Simulation summary

crystal	space group	system	functional	remark	result	experiment
MgZn4O5	Immm	-	r²SCAN	-	volume 9.7 Å³/atom	-
zinc sulfide	P3m1	at 4 GPa	MACE-MPA-0 (machine-learned potential)	-	volume 19.2 Å³/atom	ZnS (16-layer polytype, P63mc) at ambient pressure: volume 19.78 Å³/atom (diffraction)
Si6H14O5	C2	at 3 GPa	optB88-vdW	doubtful	hole mass (harmonic mean over directions) 2.106 m_e	-
Cs2HfBr5I	I4mm	+2% biaxial strain in the (110) plane, other dimensions held	LAK	-	hole mass (harmonic mean over directions) 1.163 m_e	-
Ba2HfZrF12	C222	-	HSE06+BSE	-	binding energy of the lowest direct exciton 2.469 eV; energy of the lowest bright exciton 7.350 eV; refractive index at 589 nm with excitons 1.624	-
La2NiAgGe4	Amm2	-	mBEEF	-	density of states within about 0.2 eV of the Fermi level 0.334 states/eV per atom	-
CrAlF6	Fm-3m	-	HISS	-	computed band gap 6.85 eV	-
magnesium metastannate	P4/mbm	-	PBEsol	-	volume 11.9 Å³/atom	-
Al4NAs2Sb	R3m	-	HSE06	-	computed band gap 0.00 eV	-
C18H16O4S2	P21/c	-	HLE16	doubtful	hole mass (harmonic mean over directions) 8.792 m_e	-
CaGeTe2	P4/mmm	-	PET-MAD-S 1.6 (machine-learned potential)	-	bulk modulus 45 GPa	-
Heusler TaCo2Al	-	+0.5% biaxial strain in the (001) plane	r²SCAN	-	net magnetic moment 0.50 μB/atom	unstrained TaCo2Al (Fm-3m): saturation moment per atom 0.375 μB
FeCoSi	Pnma	+2.4% biaxial strain in the (010) plane, other dimensions held	MACE-MPA-0 (machine-learned potential)	-	energy relative to the unstrained cell 14.92 meV/atom; mean in-plane stress, positive in tension 8.309 GPa	-
SmPdGe	Cmcm	-	PBEsol	-	density of states within about 0.4 eV of the Fermi level 2.825 states/eV per atom; largest spin moment on one atom 5.524 μB	-
SrSb4O6Br2	I4/mmm	-	PBEsol+D3(BJ)	doubtful: it includes the strain energy of another functional's geometry	formation energy -1.61 eV/atom	-
Pb5Se4Te	I4/mmm	-	r²SCAN	-	computed smallest direct gap 0.564 eV	-
C6H5FN2	P-1	-	r2SCAN+D4	-	volume 10.1 Å³/atom	-
Ca2MgAg4Al3	P-4m2	-	PBEsol	-	volume 20.9 Å³/atom	-
silica	P21	-	r²SCAN	-	mean electron effective mass 0.55 m_e	SiO2 (amorphous): electron mass 0.5 m_e (film, tunnelling effective mass, thermally grown thin oxide, Fowler-Nordheim tunnelling)
Mg5Zn	Pmma	-	PBEsol	-	volume 21.0 Å³/atom	-
In4PbGe3Te4	Pm	-	r2SCAN+rVV10	-	volume 32.7 Å³/atom	-
Mg2InSbN4	Pmn21	-	evGW@r2SCAN	-	computed band gap 2.44 eV	-
cerium monosilicide	Pnma	+0.8% uniaxial strain along [010]	PBEsol	-	longest distance from Ce to its first shell of neighbours 3.156 Å; mean transverse strain -0.228 %	-
MnPd5Si	P4/mmm	+1.2% biaxial strain in the (001) plane	TPSS	-	volume 15.1 Å³/atom	-